Compound, Space group, Method, Remark, Atomic volume [A^3/atom], lab value
LuN, Fm-3m, r²SCAN+D3, -, 13.2, volume = 13.53 Å³/atom (diffraction)
PbB4O7, Pmn21, r²SCANh, -, 8.5, "volume = 8.58 Å³/atom (293 K, diffraction)"
Ce3Pd3Bi4, "I-43d, No. 220", r²SCAN+D3, -, 25.2, -
SrB6, Pm-3m, r²SCAN+D4, -, 10.4, -
ScCl3, "R-3, No. 148", r²SCAN+rVV10, -, 25.6, "volume = 26.11 Å³/atom (293 K, diffraction)"
K2PdSe10, "Pbam, No. 55", BLYP, it relaxed far from the starting structure, 40.8, -
high-temperature GeS2, -, MS2, -, 28.8, volume = 25.78 Å³/atom (diffraction)
Th2S3, "Pnma, No. 62", PBE, -, 23.3, volume = 23.61 Å³/atom (diffraction)
Zn2SiO4, R-3, r²SCAN+D3, -, 12.3, volume = 12.46 Å³/atom (diffraction)
C14 Laves phase NbFe2, P63/mmc, r²SCANh, -, 14.1, -
Zr5Ge3, "P63/mcm, No. 193", revPBE+D3, -, 19.0, -
NaB15, "Imma, No. 74", optB86b-vdW, -, 7.9, volume = 7.92 Å³/atom (diffraction)